Calculated properties

MgZnO2 [P4/mmm], -1.5% biaxial strain in the (100) plane
functional: DFT (PBE)
volume: 9.7 Å³ per atom

delta-SnAu, +1% uniaxial strain along [11-20]
functional: PET-MAD-S 1.6 (machine-learned potential)
volume: 23.0 Å³ per atom
measured: unstrained SnAu (P63/mmc): volume = 22.35 Å³/atom (diffraction)